First-principles data

Tl6WO12 (thallium tungsten oxide) (space group #148) / HSE06 / volume per atom: 13.5 A^3/atom
InSe (indium selenide) (space group #139), +1% biaxial strain in the (001) plane / r²SCAN / volume per atom: 25.4 A^3/atom
intermetallic DyPdAl2 (space group #63) / PBEsol / volume per atom: 18.6 A^3/atom
HgBiP (space group R3m) / OFR2 / volume per atom: 27.8 A^3/atom
GaAlAs2 (gallium aluminum arsenide) (space group #156) / HSE06 / volume per atom: 22.9 A^3/atom
Mg2Hg5Se2Te5 (space group #160) / PET-OMat-S (machine-learned potential) / volume per atom: 34.2 A^3/atom
HgCd2Te3 (mercury cadmium telluride) (space group #44) / PBEsol / volume per atom: 34.3 A^3/atom
palmierite-type Ba3Nb2O8 (space group R-3m), +0.5% biaxial strain in the (0001) plane / PBEsol / volume per atom: 17.1 A^3/atom [measured: unstrained Ba3Nb2O8 (R-3m): volume 17.29 Å³/atom (diffraction)]
Eu2CdAsSb (space group #36) / PET-OMat-S (machine-learned potential) / volume per atom: 30.1 A^3/atom
IrRhGe4 (iridium rhodium germanide) (space group #123) / SCAN / volume per atom: 16.7 A^3/atom
intermetallic Fe4Ni3Pt2 (space group #44) / PBEsol / volume per atom: 12.0 A^3/atom
SnCd2S2Se (space group #107) / SevenNet-0 (machine-learned potential) (remark: doubtful: it relaxed to a cell whose proportions differ from the given one's by over 8%) / volume per atom: 24.1 A^3/atom
Mg2Sc2O5 (magnesium scandium oxide) (space group #194), -1.5% uniaxial strain along [1-100] / r²SCAN / volume per atom: 12.2 A^3/atom
V3Se4 (vanadium selenide) (space group #2), +0.75% uniaxial strain along [001] / PET-OMat-S (machine-learned potential) / volume per atom: 18.1 A^3/atom [measured: unstrained V3Se4 (C2/m): volume 18.24 Å³/atom (diffraction)]
Sr2CoWO6 (strontium cobalt tungsten oxide) (space group #225) / PET-OMat-S (machine-learned potential) / volume per atom: 12.9 A^3/atom [measured: Sr2CoWO6 (P21/c): volume 12.39 Å³/atom (diffraction)]
intermetallic CrPt5 (space group #123) / optB88-vdW / volume per atom: 15.1 A^3/atom
BaYAgSe3 (barium yttrium silver selenide) (space group #63) / PBEsol / volume per atom: 26.0 A^3/atom [measured: volume 26.36 Å³/atom (diffraction)]
Ir2InB (space group Cmcm) / PBEsol / volume per atom: 13.6 A^3/atom
Zr2Ti2Au (space group Cmmm) / r²SCAN / volume per atom: 19.5 A^3/atom
intermetallic PdAu6Ga (space group #139) / LDA / volume per atom: 16.3 A^3/atom
NaCr3O6 (sodium chromium oxide) (space group #9) / PBE+U / volume per atom: 13.0 A^3/atom
Nb3W4Mo (space group P4/mmm), -3% uniaxial strain along [110] / TPSS / volume per atom: 16.4 A^3/atom
Ti8Ge (space group I4/mmm), -1% uniaxial strain along [110] / PBEsol / volume per atom: 16.1 A^3/atom
Ga2AsSb (space group #156) / r²SCAN / volume per atom: 25.8 A^3/atom